First-principles data

Compound	Symmetry	System	Theory	Remark	Result	measured
molybdenum vanadium tungsten selenide (MoVW2Se8)	P2/m	-	rev-vdW-DF2	-	mean atomic volume 20.3 Å^3/atom	-
Mg5ZnO6	Cmmm	+1% biaxial strain in the (001) plane, other dimensions held	DFT (LDA)	-	E(ε) − E(0) 2.283 meV per atom; mean in-plane stress σ_∥ (positive = tensile) 3.826 GPa	-
MnFeNi6 intermetallic	P4/mmm	-0.75% (110) biaxial strain	MEAM (force field)	-	E(ε) − E(0) 1.316 meV per atom; mean in-plane stress σ_∥ (positive = tensile) -2.516 GPa	-
scheelite-type CaSeO4	-	lattice fixed to that of CaMoO4	HSE06@PBE	-	computed minimum direct band gap 5.158 eV	-
body-centered cubic Co	-	-	MS2	-	magnetic moment per atom 1.86 μB per atom	saturation moment per atom 1.41 μB (bcc)
AlBAs2	R3m	+3.6% uniaxial deformation along [1-100], cell otherwise fixed	PET-MAD-S 1.6 (machine-learned potential)	-	E(ε) − E(0) 11.38 meV per atom; uniaxial stress (tension positive) 5.326 GPa	-
SiGe	P-3m1	-	PET-MAD-S 1.6 (machine-learned potential)	-	Voigt–Reuss–Hill shear modulus 49.98 GPa; Young's modulus (Voigt–Reuss–Hill average) 123.2 GPa; elastic stiffness coefficient c11 148.6 GPa; elastic stiffness coefficient c12 49.88 GPa; elastic stiffness coefficient c13 30.16 GPa; elastic stiffness coefficient c33 174.8 GPa	-
InAl2BP4	P3m1	uniaxially strained by +0.75% along [0001]	DFT (LDA)	doubtful: the gap is so narrow that the bands may be crossed or inverted	computed bandgap 0.14 eV	-
K2NbSbO6	Fm-3m	-	AM05	-	computed bandgap 1.74 eV	-
Zr2Nb3C2N3	R3m	+2% (11-20) biaxial strain, out-of-plane dimension fixed	DFT (PBEsol)	-	density of states N(E) averaged over approximately E_F ± 0.2 eV 0.353 states/eV per atom; E(ε) − E(0) 18.28 meV per atom; mean in-plane stress σ_∥ (positive = tensile) 12.70 GPa	-
KNaAl2Te4	I422	-	DFT (PBEsol)	without LO-TO splitting	ω_max(Γ) 335 cm⁻¹	-
magnesium tin zinc oxide (MgSnZn2O4)	P-42m	pressure: 12 GPa	DFT (PBE)	-	lowest optical-branch frequency at the BZ center (negative for an imaginary mode) 72.99 cm⁻¹	-
YFe5Al7 intermetallic	Imm2	-	DFT (PBE)	-	magnetic moment per atom 0.65 μB per atom	YFe5Al7 (I4/mmm): saturation moment per atom 0.446 μB (iron magnetization per formula unit)
RhCo2Pt3 intermetallic	P4/mmm	uniaxially strained by +0.5% along [100]	DFT (PBE)	-	mean atomic volume 14.0 Å^3/atom	-
Ge2Au2Te5	P-3m1	-	r2SCAN+rVV10	-	computed bandgap 0.00 eV	-
t-HfO2	-	-	HSE06@PBE	-	computed minimum direct band gap 6.532 eV	HfO2 (phase not stated): smallest direct gap 5.9 eV
ZrRu6Ge3Si3	P-6m2	-	DFT (PBEsol)	-	mean atomic volume 14.7 Å^3/atom	-
wurtzite GaSb	P6_3mc	-2% (10-10) biaxial strain	PET-OMat-S (machine-learned potential)	-	mean atomic volume 29.2 Å^3/atom	-
niobium molybdenum chromium nitride (NbMo2CrN4)	P2/m	+3% (100) biaxial strain	AM05	-	density of states N(E) averaged over approximately E_F ± 0.2 eV 0.511 states/eV per atom; spin polarization ratio near the Fermi energy 5.53 %; highest spin magnetic moment among all atomic sites 1.343 μ_B	-
ordered ZnS0.5Te0.5	P3m1	pressure: 1 GPa	PET-MAD-S 1.6 (machine-learned potential)	without LO-TO splitting	ω_max(Γ) 298 cm⁻¹	-
RbFePBr	Cc	-	DFT (PBEsol)	doubtful	mean atomic volume 26.5 Å^3/atom	-
aluminum tantalum oxide (AlTaO4)	C2/m	-	MACE-MPA-0 (machine-learned potential)	-	mean atomic volume 12.2 Å^3/atom	volume 11.73 Å³/atom (diffraction)
SiGeN2O	P2_1	-1% (100) biaxial strain	DFT (PBEsol)	-	static relative permittivity 6.8	-
LiSrEuPb3 intermetallic	Fmmm	-	PBE+U	-	heat of formation -0.39 eV/atom	-